{"compound": "CeTl₂P₂S₇", "space_group": "P2₁/c, #14", "method": "vdW-DF2", "spin contribution to the Ce magnetic moment [μ_B]": 0.99}
{"compound": "cerium tetraboride", "space_group": "P4/mbm, #127", "method": "LAK", "spin contribution to the Ce magnetic moment [μ_B]": 0.63}
{"compound": "Al₃Ni₂Ce", "space_group": "P6/mmm, #191", "method": "RPBE", "spin contribution to the Ce magnetic moment [μ_B]": 0.00}
{"compound": "C15 Laves phase Ir₂Ce", "method": "AM05", "spin contribution to the Ce magnetic moment [μ_B]": 0.00}
{"compound": "CeRu2Si2", "space_group": "I4/mmm", "method": "revPBE+D3", "spin contribution to the Ce magnetic moment [μ_B]": 0.30}
{"compound": "In₃Ce", "space_group": "Pm-3m, #221", "expt.": "ordered moment 0.48 μB (for Ce, neutron diffraction)", "method": "PBE0", "spin contribution to the Ce magnetic moment [μ_B]": 1.02}
{"compound": "PtCe", "space_group": "Cmcm, #63", "method": "rev-vdW-DF2", "spin contribution to the Ce magnetic moment [μ_B]": 0.55}
{"compound": "CeNiC2", "space_group": "Amm2", "expt.": "ordered moment 0.25 μB (orthorhombic CeNiC2 type, for Ce, neutron diffraction)", "method": "vdW-DF-cx", "spin contribution to the Ce magnetic moment [μ_B]": 0.00}
{"compound": "filled skutterudite Os₄CeP₁₂", "method": "vdW-DF2", "spin contribution to the Ce magnetic moment [μ_B]": 0.10}
{"compound": "CePO4", "space_group": "P21/c", "method": "DFT-LDA", "spin contribution to the Ce magnetic moment [μ_B]": 0.92}
{"compound": "RhCeAs", "space_group": "Pnma, #62", "method": "revPBE", "spin contribution to the Ce magnetic moment [μ_B]": 0.00}
{"compound": "In₅RhCe", "space_group": "P4/mmm, #123", "expt.": "ordered moment 0.8 μB (for Ce, approximate value)", "method": "r²SCAN0", "spin contribution to the Ce magnetic moment [μ_B]": 1.02}
{"compound": "cerium monosilicide", "space_group": "Pnma, #62", "method": "HSE06 hybrid DFT", "spin contribution to the Ce magnetic moment [μ_B]": 1.15}
{"compound": "MgCu2-type cerium dialuminide", "expt.": "ordered moment 0.63 μB (for Ce, site-averaged ordered moment)", "method": "HSE06 hybrid DFT", "spin contribution to the Ce magnetic moment [μ_B]": 1.11}
{"compound": "CeMoO4Cl", "space_group": "Pc", "method": "vdW-DF-cx", "spin contribution to the Ce magnetic moment [μ_B]": 0.62, "spin contribution to the Mo magnetic moment [μ_B]": 0.05}
{"compound": "cerium hexaboride", "space_group": "Pm-3m, #221", "expt.": "ordered moment 0.7 μB (CaB6 type, for Ce, 1.3 K)", "method": "DFT (PBE)", "spin contribution to the Ce magnetic moment [μ_B]": 0.71}
{"compound": "α-cerium dicarbide", "expt.": "ordered moment 1.74 μB (tetragonal, for Ce, 4.2 K)", "method": "r²SCAN-L", "spin contribution to the Ce magnetic moment [μ_B]": 0.76}
{"compound": "filled skutterudite Ru₄CeP₁₂", "method": "r2SCAN meta-GGA", "spin contribution to the Ce magnetic moment [μ_B]": 0.69}
{"compound": "filled skutterudite Fe₄CeP₁₂", "method": "LAK", "spin contribution to the Ce magnetic moment [μ_B]": 0.64}
{"compound": "skutterudite Ru₄CeSb₁₂", "method": "r²SCAN0", "spin contribution to the Ce magnetic moment [μ_B]": 1.04}
{"compound": "CeTe3", "space_group": "Cmcm", "method": "rev-vdW-DF2", "spin contribution to the Ce magnetic moment [μ_B]": 0.77}
{"compound": "Ce₆Si₄S₁₇", "space_group": "P-1, #2", "method": "DFT (PBE)", "spin contribution to the Ce magnetic moment [μ_B]": 1.01}
{"compound": "wakefieldite (cerium vanadate)", "method": "r²SCAN+U", "spin contribution to the Ce magnetic moment [μ_B]": 0.91}
{"compound": "CeSn3", "space_group": "Pm-3m", "method": "HSE06+D3", "spin contribution to the Ce magnetic moment [μ_B]": 0.99}